Calculated properties

Compound; Symmetry; System; Method; Remark; Result; experiment
cubic pyrochlore Y2Ge2O7; -; bismuth atom occupying a germanium lattice site (Bi_Ge), 1 in 8; PBEsol; doubtful: it includes the strain energy of another functional's geometry; substitution energy 3.76 eV; -
anti-CdI2-type Ti2O; P-3m1; (11-20) facet, 5.9 Å film; PBE; -; density of states within about 0.2 eV of the Fermi level 1.003 states/eV per atom; -
TaPtSe4; P-3m1; neutral Pt interstitial, 24-atom cell; optB88-vdW; -; density of states within about 0.4 eV of the Fermi level 0.414 states/eV per atom; -
triclinic Sn3HfGe2Si2O16; P1; -; MACE-MPA-0 (machine-learned potential); -; volume 18.8 Å³/atom; -
PbSnI6; R3; sheet, 2 layers; optB88-vdW; -; calculated band gap 0.68 eV; -
orthorhombic potassium manganese zinc telluride (K4MnZnTe4); I222; -; PET-OMat-S (machine-learned potential); -; "shear modulus (Hill average) 7.80 GPa; Young's modulus (Hill average) 20.21 GPa; highest zone-centre vibration of the computed cell 190.9 cm⁻¹; energy of mixing from K2MnTe2 and K2ZnTe2 in the C2/c structure -4.103 meV/atom"; -
hexagonal molybdenum tungsten sulfide (MoWS4); P-6m2; antimony atom occupying a molybdenum lattice site (Sb_Mo), 1 in 4; LDA; doubtful; "net spin moment of the cell 0.002 μB; largest spin moment on one atom 0.000 μB"; -
monoclinic Al6PAs5; Pm; -; PET-MAD-S 1.6 (machine-learned potential); -; "shear modulus (Hill average) 40.94 GPa; Young's modulus (Hill average) 102.7 GPa; highest zone-centre vibration of the computed cell 414.2 cm⁻¹; Poisson's ratio (Hill average) 0.254; Vickers hardness (empirical estimate) 6.183 GPa; longitudinal speed of sound in a polycrystal 5.967 km/s"; -
orthorhombic iron aluminum fluoride (FeAlF5); Immm; (100) facet, 5.4 Å film; PBEsol; -; largest spin moment on one atom 3.645 μB; -
orthorhombic lanthanum lutetium oxide (LaLuO3); Pnma; -; PBEsol; -; calculated band gap 4.16 eV; optical gap = 5.6 eV (perovskite)
Sn2PtS3Se3; Cm; sheet, 1 layer; PBE; doubtful; ionization potential 5.90 eV; -
In2AlGaP2As2; Fmm2; Pb substituting for Al, 1 in 4; r2SCAN; doubtful; substitution energy 2.15 eV; -
tetragonal hafnium zirconium titanium oxide (HfZr2TiO8); P-42m; neutral zirconium vacancy (V_Zr), 24-atom cell, from the pure elements; SevenNet-0 (machine-learned potential); -; formation energy 15.56 eV; -
HfSnS4; C2/m; sheet, 1 layer; HSE06; -; calculated band gap 1.12 eV; -
rhombohedral tin germanide (SnGe3); R3m; -; PBE; -; density of states within about 0.2 eV of the Fermi level 0.080 states/eV per atom; -
HfO2; P-3m1; -; PET-OMAD-S+D3(BJ) (machine-learned potential); -; volume 13.1 Å³/atom; HfO2 (P21/c): volume = 11.53 Å³/atom (diffraction)